Sn4Ge3As2Te7 (space group Cm); r2SCAN+rVV10; heat of formation: -0.11 eV/atom
Na2ZnCl4 (space group I-42d); r2SCAN+rVV10; average volume per atom: 24.8 Å³ per atom
SrFe4B4 (space group P42/n); DFT-r2SCAN; heat of formation: -0.14 eV/atom
hexagonal S1 Ti1 (space group P-6m2); DFT-PBE; volumetric mass density: 4.46 g/cm³; E_coh per atom: 5.66 eV/atom; density of states at the Fermi energy: 0.17 per eV per atom [experiment: S1 Ti1 (P63/mmc): density 4.57 g/cm³ (x-ray)]
hexagonal La1 Mg2 O6 Ru1 (space group P63/m); the learned potential PET-MAD, at its own relaxed structure and not DFT's; volume V after geometry optimisation with a machine-learned force field: 13.03 Å³ per atom; formation energy from a machine learning potential at its own optimized geometries: -2.397 eV/atom; energy relative to competing phases from a machine-learning potential at its own optimized geometries: 127 meV per atom
rhombohedral Ag1 K1 O6 Ta2 (space group R32); DFT-r2SCAN; O-p weight at the VB edge: 60 %; fraction of silver d states at the valence band edge: 38 %
tetragonal Br4 Cu1 Fe1 (space group P-42c); r2SCAN+U; average volume per atom: 29.4 Å³ per atom
Fe5Si3 (space group P63/mcm); DFT-PBE; average volume per atom: 11.4 Å³ per atom [experiment: volume 11.58 Å³/atom (diffraction)]
monoclinic Mn1 O6 Pd2 (space group Pm); r2SCAN+U (remark: the magnetic order is undecided); magnetic moment: 0.33 μ_B/atom
tetragonal Au4 Ir1 Zn5 (space group P4/m); DFT-r2SCAN; heat of formation: -0.23 eV/atom
monoclinic Ag1 In1 S2 (space group Cm); DFT-PBE; heat of formation: -0.33 eV/atom
trigonal As1 F1 O1 (space group P31); DFT-r2SCAN; average volume per atom: 20.8 Å³ per atom
rhombohedral Cu9 Li4 Ni3 (space group R32); DFT-r2SCAN; average volume per atom: 11.4 Å³ per atom
rhombohedral In6 O12 Te1 (space group R-3); DFT-r2SCAN; magnetic moment: 0.00 μ_B/atom
orthorhombic Ag1 Ca2 O4 Tl1 (space group Cmmm); DFT-r2SCAN; volumetric mass density: 6.81 g/cm³; energy relative to the most stable decomposition products: 16 meV per atom; E_coh per atom: 4.44 eV/atom; density of states at the Fermi energy: 0.07 per eV per atom
cubic NaClO4; DFT-r2SCAN; volumetric mass density: 2.10 g/cm³; energy relative to the most stable decomposition products: 204 meV per atom; E_coh per atom: 2.80 eV/atom [experiment: NaClO4 (Cmcm): density 2530 kg/m³, or 2.53 g/cm³, cohesive energy 2.818 eV per atom]
AgInF4 (space group I-4m2); DFT-PBE; average volume per atom: 19.1 Å³ per atom
hexagonal Eu3 La1 Rh2 Si6 (space group P6/mmm); DFT-r2SCAN; magnetic moment: 0.00 μ_B/atom
LaMgBeH7 (space group P212121); DFT-HSE06; theoretical direct band gap: 3.81 eV
orthorhombic C1 Na1 Np1 O5 (space group Pmn21); DFT-r2SCAN; average volume per atom: 14.2 Å³ per atom [experiment: volume 14.16 Å³/atom (diffraction)]
monoclinic Al1 Cu1 O5 P1 (space group C2/m); DFT-r2SCAN; heat of formation: -2.30 eV/atom
orthorhombic N1 O2 Sr1 Ta1 (space group Ima2); DFT-r2SCAN; magnetic moment: 0.00 μ_B/atom
trigonal Mg2 P2 Zn1 (space group P3m1); r2SCAN+rVV10; theoretical Eg: 1.35 eV
trigonal Cu3 K1 S2 (space group P-3m1), no spin; DFT-PBE; theoretical direct band gap: 1.62 eV [experiment: Cu3 K1 S2 (C2/m): band gap 1.46 eV (powder, UV-vis absorption)]